DFT results

| formula | space group | case | theory | remark | top zone-centre optical mode [cm⁻¹] | measured |
|---|---|---|---|---|---|---|
| trigonal S₃TeTi₂ | #156 | - | r²SCAN+rVV10 | without LO-TO splitting | 379 | - |
| cubic La₂O₄Sr | #227 | - | PBEsol | without LO-TO splitting | 479 | - |
| monoclinic MgN₂Sn | #8 | keeping the MgGeN₂ lattice | PBEsol | without LO-TO splitting | 780 | - |
| rhombohedral CdMg₂S₄Zn | #160 | - | r2SCAN | without LO-TO splitting | 405 | - |
| monoclinic HgPbS₃SeSn₂ | #6 | - | PBEsol | without LO-TO splitting | 242 | - |
| Cs2SrCd2S4 | C2/m | on the lattice of Cs2SrZn2S4 | PBEsol | without LO-TO splitting | 312 | - |
| tetragonal GeSi₃ | #115 | - | PBEsol | without LO-TO splitting | 487 | Si0.75Ge0.25 (diamond-type random alloy, Fd-3m): highest zone-centre phonon 502 cm⁻¹ (film, 300 K, Raman scattering) |
| tetragonal HgPb₄S₅ | #79 | - | MACE-MPA-0 (machine-learned potential) | without LO-TO splitting | 220 | - |
| V3InC2 | P63/mmc | - | PET-MAD-S 1.6 (machine-learned potential) | without LO-TO splitting | 666 | - |
| tetragonal Al₂CuNi | #119 | - | HSE06 | without LO-TO splitting | 393 | - |
| SiGe | P-6m2 | - | r2SCAN | without LO-TO splitting | 471 | Si0.5Ge0.5 (diamond-type random alloy, Fd-3m): highest zone-centre phonon 490 cm⁻¹ (film, 300 K, Raman scattering) |
| orthorhombic AuF₂ | #64 | [001] axis strained uniaxially by -1% | rVV10 | without LO-TO splitting | 454 | - |